[r2SCAN] Ta3GaC (Cmcm): mean linear thermal expansion at 300 K in the full quasi-harmonic approximation by r2SCAN = 6.4 10⁻⁶/K, share of the positive part of the expansion at 300 K that modes with a negative Grüneisen parameter cancel, by r2SCAN = 0.00 %
[r2SCAN] stannite Cu₂BeSnS₄: mean linear thermal expansion at 300 K in the full quasi-harmonic approximation by r2SCAN = 10.0 10⁻⁶/K, share of the positive part of the expansion at 300 K that modes with a negative Grüneisen parameter cancel, by r2SCAN = 2 %
[r2SCAN] tetragonal Ir₂ZrIn (I4/mmm, no. 139): mean linear thermal expansion at 300 K in the full quasi-harmonic approximation by r2SCAN = 8.5 10⁻⁶/K, share of the positive part of the expansion at 300 K that modes with a negative Grüneisen parameter cancel, by r2SCAN = 0.00 %
[r²SCAN+rVV10] rhombohedral Hf₂AsTe₂ (R-3m, no. 166): mean linear thermal expansion at 300 K in the full quasi-harmonic approximation by r2SCAN = 11.0 10⁻⁶/K, share of the positive part of the expansion at 300 K that modes with a negative Grüneisen parameter cancel, by r2SCAN = 0.00 %, lowest thermal expansion in any direction at 300 K by r2SCAN = 10.0 10⁻⁶/K, highest thermal expansion in any direction at 300 K by r2SCAN = 10.2 10⁻⁶/K
[r2SCAN] monoclinic Cu₂ScO₄ (C2/c, no. 15): mean linear thermal expansion at 300 K in the full quasi-harmonic approximation by r2SCAN = 8.3 10⁻⁶/K, share of the positive part of the expansion at 300 K that modes with a negative Grüneisen parameter cancel, by r2SCAN = 0.00 %
[r2SCAN] trigonal Ir₃Si₂ (P-3m1, no. 164): mean linear thermal expansion at 300 K in the full quasi-harmonic approximation by r2SCAN = 7.5 10⁻⁶/K, share of the positive part of the expansion at 300 K that modes with a negative Grüneisen parameter cancel, by r2SCAN = 0.00 %; vs experiment: Ir3Si2 (P63/mmc): linear thermal expansion coefficient 8.33 10⁻⁶/K (powder, 298 to 1373 K, high-temperature X-ray diffraction)
[r2SCAN] tetragonal samarium orthoarsenate (I4₁/a, no. 88): mean linear thermal expansion at 300 K in the full quasi-harmonic approximation by r2SCAN = 6.9 10⁻⁶/K, share of the positive part of the expansion at 300 K that modes with a negative Grüneisen parameter cancel, by r2SCAN = 0.00 %
[r2SCAN] cubic barium metastannate (Pm-3m, no. 221): mean linear thermal expansion at 300 K in the full quasi-harmonic approximation by r2SCAN = 9.5 10⁻⁶/K, share of the positive part of the expansion at 300 K that modes with a negative Grüneisen parameter cancel, by r2SCAN = 0.00 %; vs experiment: linear thermal expansion coefficient 9.3 10⁻⁶/K (cubic, ceramic, 300 to 1773 K, about 95% dense, dilatometry)
[r2SCAN] rocksalt zirconium(III) nitride (Fm-3m, no. 225): mean linear thermal expansion at 300 K in the full quasi-harmonic approximation by r2SCAN = 6.9 10⁻⁶/K, share of the positive part of the expansion at 300 K that modes with a negative Grüneisen parameter cancel, by r2SCAN = 0.00 %; vs experiment: linear thermal expansion coefficient 7.2 10⁻⁶/K (mean)
[r2SCAN] orthorhombic SrNb₈O₁₄ (Pbam, no. 55): mean linear thermal expansion at 300 K in the full quasi-harmonic approximation by r2SCAN = 6.8 10⁻⁶/K, share of the positive part of the expansion at 300 K that modes with a negative Grüneisen parameter cancel, by r2SCAN = 0.00 %
[r²SCAN+rVV10] InSiS3 (P-31m): mean linear thermal expansion at 300 K in the full quasi-harmonic approximation by r2SCAN = 12.3 10⁻⁶/K, share of the positive part of the expansion at 300 K that modes with a negative Grüneisen parameter cancel, by r2SCAN = 0.00 %, lowest thermal expansion in any direction at 300 K by r2SCAN = 8.3 10⁻⁶/K, highest thermal expansion in any direction at 300 K by r2SCAN = 16.9 10⁻⁶/K
[r2SCAN] rocksalt manganese mononitride: mean linear thermal expansion at 300 K in the full quasi-harmonic approximation by r2SCAN = 10.2 10⁻⁶/K, share of the positive part of the expansion at 300 K that modes with a negative Grüneisen parameter cancel, by r2SCAN = 0.00 %
[r2SCAN] BiGaO3 (Pcca): mean linear thermal expansion at 300 K in the full quasi-harmonic approximation by r2SCAN = 5.6 10⁻⁶/K, share of the positive part of the expansion at 300 K that modes with a negative Grüneisen parameter cancel, by r2SCAN = 3 %
[r2SCAN] Ca6ZrO8 (Fm-3m): mean linear thermal expansion at 300 K in the full quasi-harmonic approximation by r2SCAN = 11.8 10⁻⁶/K, share of the positive part of the expansion at 300 K that modes with a negative Grüneisen parameter cancel, by r2SCAN = 0.00 %
[r2SCAN] Ag16InB15Se32 (I-4): mean linear thermal expansion at 300 K in the full quasi-harmonic approximation by r2SCAN = 7.3 10⁻⁶/K, share of the positive part of the expansion at 300 K that modes with a negative Grüneisen parameter cancel, by r2SCAN = 19 %
[r²SCAN+rVV10] orthorhombic MgTi₄N₅ (Immm, no. 71): mean linear thermal expansion at 300 K in the full quasi-harmonic approximation by r2SCAN = 7.8 10⁻⁶/K, share of the positive part of the expansion at 300 K that modes with a negative Grüneisen parameter cancel, by r2SCAN = 0.00 %
[r2SCAN] trigonal barium tetragermanate (P321, no. 150): mean linear thermal expansion at 300 K in the full quasi-harmonic approximation by r2SCAN = 5.2 10⁻⁶/K, share of the positive part of the expansion at 300 K that modes with a negative Grüneisen parameter cancel, by r2SCAN = 1 %
[r2SCAN] Cr3Si-type Nb₃Sb: mean linear thermal expansion at 300 K in the full quasi-harmonic approximation by r2SCAN = 7.3 10⁻⁶/K, share of the positive part of the expansion at 300 K that modes with a negative Grüneisen parameter cancel, by r2SCAN = 0.00 %
[r2SCAN] Hf4BN3 (Pm-3m): mean linear thermal expansion at 300 K in the full quasi-harmonic approximation by r2SCAN = 6.9 10⁻⁶/K, share of the positive part of the expansion at 300 K that modes with a negative Grüneisen parameter cancel, by r2SCAN = 0.00 %
[r2SCAN] orthorhombic MgZr₂O₅ (Cmcm, no. 63): mean linear thermal expansion at 300 K in the full quasi-harmonic approximation by r2SCAN = 6.1 10⁻⁶/K, share of the positive part of the expansion at 300 K that modes with a negative Grüneisen parameter cancel, by r2SCAN = 6 %, lowest thermal expansion in any direction at 300 K by r2SCAN = 4.4 10⁻⁶/K, highest thermal expansion in any direction at 300 K by r2SCAN = 8.5 10⁻⁶/K
[r2SCAN] hexagonal Zr₆NiSb₂ (P-62m, no. 189): mean linear thermal expansion at 300 K in the full quasi-harmonic approximation by r2SCAN = 8.4 10⁻⁶/K, share of the positive part of the expansion at 300 K that modes with a negative Grüneisen parameter cancel, by r2SCAN = 0.00 %
[r²SCAN+rVV10] monoclinic Y₅BiTe₅ (C2/m, no. 12): mean linear thermal expansion at 300 K in the full quasi-harmonic approximation by r2SCAN = 11.4 10⁻⁶/K, share of the positive part of the expansion at 300 K that modes with a negative Grüneisen parameter cancel, by r2SCAN = 0.00 %
[r2SCAN] CrB-type niobium monoboride: mean linear thermal expansion at 300 K in the full quasi-harmonic approximation by r2SCAN = 5.1 10⁻⁶/K, share of the positive part of the expansion at 300 K that modes with a negative Grüneisen parameter cancel, by r2SCAN = 0.00 %; vs experiment: linear thermal expansion coefficient 12.9 10⁻⁶/K (δ, CrB type)
[r2SCAN] tetragonal ZrMoN (P4/nmm, no. 129): mean linear thermal expansion at 300 K in the full quasi-harmonic approximation by r2SCAN = 6.0 10⁻⁶/K, share of the positive part of the expansion at 300 K that modes with a negative Grüneisen parameter cancel, by r2SCAN = 0.00 %